First-principles data

Formula	Symmetry	System	Method	Remark	Result	experiment
CsRbMnHgF6	#216	-	GGA-PBEsol	doubtful	mean electron effective mass 1.31 electron masses	-
silica (SiO2)	-	(10-10)-cut slab, about 7 Å thick	GGA-PBE	-	electron affinity 5.19 eV	-
Pb7S6Se	#12	-	PET-OMAD-S (machine-learned potential)	-	formation energy -0.55 eV per atom	-
AlCl3	C2/m	sheet, 1 layer	PBE+rVV10L	-	electron affinity 2.29 eV	-
PtNiGe2	P21/m	(010) surface, 5.4 Å film	GGA-PBE	-	work function 4.62 eV	-
nickel(II) oxide (NiO)	#166	neutral H interstitial (H_i), 28-atom cell	GGA-PBEsol	doubtful: the moment doesn't fit the electron count, so bands are partly filled on this k-mesh	net spin moment of the cell 0.803 μB; largest spin moment on one atom 1.261 μB	-
Sb2SeTe2	-	neutral Sb monovacancy (V_Sb) (next to 3 Se and 3 Te) in a sheet, 35-atom cell, from the pure elements	GGA-PBEsol	doubtful	formation energy 1.61 eV	-
Cd2ZnSeTe2(11-20) surface	#156	4.4 Å film	GGA-PBEsol	-	electron affinity 3.48 eV	-
ordered GeS0.2Te0.8(010) surface	#8	6.2 Å film	GGA-PBE	-	mean distance to the nearest neighbour 2.613 Å; distance between the film's outermost nuclei 4.187 Å; shortest distance between two atoms 2.238 Å	-
monoclinic indium monoselenide	-	2D sheet, 1 layer	PBE+D3	-	electron affinity 3.73 eV	InSe (layered, R3m): electron affinity 4.45 eV (few layers)
SnSi2Ge3	#119	-	PET-OMAD-S (machine-learned potential)	-	elastic constant C44 37.00 GPa; Poisson's ratio (Hill average) 0.289; Vickers hardness (empirical estimate) 4.742 GPa; longitudinal speed of sound in a polycrystal 4.780 km/s; transverse speed of sound in a polycrystal 2.602 km/s; elastic Debye temperature 302.0 K	-
Mo3CrCN3	#156	substitutional O on the C site (O_C), 1 in 4	revTPSS	-	density of states within about 0.4 eV of the Fermi level 0.479 states/eV per atom	-
lutetium tantalate (LuTaO4)	#7	(010) face, 10.1 Å film	r2SCAN meta-GGA	-	ionization potential 7.63 eV	-
B20 cobalt monosilicide(001) surface	#198	4.4 Å film	WC	doubtful: it includes the strain energy of another functional's geometry	surface energy 2.34 J/m²	-
ordered Ba0.5Sr0.5Hf0.5Zr0.5O3	#123	substitutional Sb on the Zr site (Sb_Zr), 1 in 4	GGA-PBEsol	doubtful	net spin moment of the cell 0.112 μB; largest spin moment on one atom 0.032 μB	-
HfSSe	#10	-	PET-OMat-S+D3(BJ) (machine-learned potential)	-	volume 23.0 Å³ per atom	-
CdO	-	(001) film, about 12 Å thick, with Mg for the outermost Cd	GGA-PBEsol	-	electron affinity 4.40 eV	-
ThCr2Si2-type CeIr2Si2(100) surface	-	6.1 Å film	GGA-PBEsol	-	surface energy 2.23 J/m²	-
NaPt3B	#191	neutral B monovacancy (V_B), 30-atom cell	AM05	-	density of states within about 0.4 eV of the Fermi level 0.360 states/eV per atom	-
CdSiBi2	#122	-	PBE+D3(BJ)	-	calculated band gap 0.00 eV	-
tantala (Ta2O5)	#65	(010) face, 6.6 Å film	PW91	doubtful: it includes the strain energy of another functional's geometry	surface energy 0.64 J/m²	-
ordered GaSe0.5S0.5	#156	substitutional Ge on the Ga site (Ge_Ga) (site 4 of 4), 1 in 16	PBE+D3	doubtful: the moment doesn't fit the electron count, so bands are partly filled on this k-mesh	calculated gap between filled and empty levels 0.000 eV	-
ordered Al0.5Ga1.5NP	#156	-	GGA-PBEsol	-	bulk modulus 111 GPa	-
CaMn2P2	P-3m1	-	PET-OMat-S (machine-learned potential)	-	volume 17.0 Å³ per atom	-